Computed values

- reidite (zirconium(IV) silicate): DFT (PBEsol) volume 9.8 Å³/atom; vs experiment: volume = 10.09 Å³/atom (diffraction)
- HfZrTi6Mn4 (I4/mmm): AM05 volume 14.9 Å³/atom
- Ga2Al2Te5Se (P1): DFT (r2SCAN) volume 31.0 Å³/atom
- Mg2CdZnTe4 (R3m): hybrid DFT (HSE06) volume 32.9 Å³/atom
- Ba3ScAlBi4 (Cm): SevenNet-l3i5 (machine-learned potential) volume 37.7 Å³/atom
- AgP2F12 (P-1): rVV10 volume 12.5 Å³/atom
- Be6NiZn (R-3m): r2SCAN+rVV10 volume 8.8 Å³/atom
- V6FeIr (Pm-3): PET-OMat-S (machine-learned potential) volume 13.1 Å³/atom
- Cu2ZnHg3B2Se8 (C2): DFT (r2SCAN) volume 21.7 Å³/atom
- Sc8Se6Te5S (Pm): MACE-MPA-0+D3(BJ) (machine-learned potential) volume 25.0 Å³/atom
- Ag3BiO4 (P-43n): MACE-MPA-0 (machine-learned potential) volume 14.8 Å³/atom
- NbW2S3Se3 (Cm): r2SCAN+D3(BJ) volume 19.7 Å³/atom
- Cd2SSe (R3m): DFT (r2SCAN) volume 27.1 Å³/atom
- Ag5Cu3 (Pmm2): DFT (r2SCAN) volume 15.2 Å³/atom
- Ga2PbBr6 (R3): rev-vdW-DF2 volume 33.3 Å³/atom
- TaNbPd6 (P-6m2): DFT (PBEsol) volume 15.0 Å³/atom
- Nb3Cr (Fm-3m): DFT (PBEsol) volume 15.9 Å³/atom
- AgZnCdAlS4 (I-4): hybrid DFT (HSE06) volume 21.9 Å³/atom
- ZrBrClI2 (C2): HSE06+D3 volume 38.3 Å³/atom
- MgLaCu2Al (I-4m2): DFT (PBEsol) volume 19.3 Å³/atom
- aluminium antimonide (AlSb) (Cm): DFT (PBEsol) volume 24.3 Å³/atom; vs experiment: AlSb (F-43m): volume = 28.86 Å³/atom (diffraction)
- MgCu2SiTe2S2 (Pmn21): DFT (PBEsol) volume 22.3 Å³/atom
- L21 MnCu2Al: MACE-MPA-0 (machine-learned potential) volume 13.1 Å³/atom; vs experiment: volume = 13.17 Å³/atom (diffraction)
- Ca3Au6Si5Ge (Fmm2): PET-OMat-S (machine-learned potential) volume 19.7 Å³/atom
- GeC2Sn3Si2 (P1): DFT (r2SCAN) volume 19.4 Å³/atom
- BaVAsO6 (P312): SevenNet-0 (machine-learned potential) volume 14.3 Å³/atom
- TaWMo2Ru2Pt2 (Cmmm): HISS volume 14.8 Å³/atom
- Sr3GaO (Pm-3m): HSE12 volume 26.9 Å³/atom
- Ba3Cd4Au4 (Immm): SevenNet-0 (machine-learned potential) volume 28.4 Å³/atom
- Rb2Al2Se3S (P1): DFT (r2SCAN) volume 31.2 Å³/atom
- Co5NiB2 (C2): PET-OMat-S (machine-learned potential) volume 9.3 Å³/atom
- Ag2Au6Sn (Imm2): SevenNet-l3i5 (machine-learned potential) volume 18.8 Å³/atom